DFT results

According to WC, tetragonal Ba2CaWO6 [#87] (remark: doubtful: it includes the strain energy of another functional's geometry) has an enthalpy of formation of -2.9 eV atom⁻¹. According to DFT-PBEsol, monoclinic Cu2Ge4SbAs5 [#8] has an enthalpy of formation of 0.0 eV atom⁻¹. At the r²SCAN+rVV10 level, orthorhombic InPS3 [#36] (remark: doubtful: it includes the strain energy of another functional's geometry) shows an enthalpy of formation of -0.4 eV atom⁻¹. At the r²SCAN+D3(BJ) level, Sc2ZrN2 [R-3m] shows an enthalpy of formation of -1.7 eV atom⁻¹. At the DFT-HSE06 level, hexagonal CaGaAsO [#186] shows an enthalpy of formation of -1.7 eV atom⁻¹. According to DFT-PBEsol, orthorhombic MgAlB4 [#71] has an enthalpy of formation of -0.1 eV atom⁻¹. According to DFT-r2SCAN, orthorhombic Ta6AgPd3 [#38] has an enthalpy of formation of -0.2 eV atom⁻¹. According to DFT (LDA), NaLiCdO2 [C2/m] (remark: doubtful: it includes the strain energy of another functional's geometry) has an enthalpy of formation of -1.6 eV atom⁻¹. At the GAM level, WPtRh [P4/nmm] shows an enthalpy of formation of 0.0 eV atom⁻¹. According to DFT-r2SCAN, In5AlN6 [P31m] (remark: doubtful: two programs disagree under PBEsol) has an enthalpy of formation of -0.3 eV atom⁻¹. At the DFT-PBEsol level, cubic YSc3Ag4 [#229] shows an enthalpy of formation of -0.3 eV atom⁻¹. According to DFT-r2SCAN, trigonal TaRuVN3 [#143] has an enthalpy of formation of -0.6 eV atom⁻¹. Experiment gives AgGaTe2 (I-42d) a formation enthalpy of -140.2 kJ/mol. According to PET-MAD-S 1.6 (machine-learned potential), AgGaTe2 [I-42d] has an enthalpy of formation of -0.4 eV atom⁻¹. Measurements on La2Sb (I4/mmm) find a formation enthalpy of -293.8 kJ/mol (300 K, direct-reaction isoperibol calorimetry). According to DFT-r2SCAN, tetragonal La2Sb [#129] has an enthalpy of formation of -1.0 eV atom⁻¹. According to rVV10, BiGa3Se6 [Pm] has an enthalpy of formation of -0.4 eV atom⁻¹. According to WC, TiMoN [Imma] has an enthalpy of formation of -1.1 eV atom⁻¹.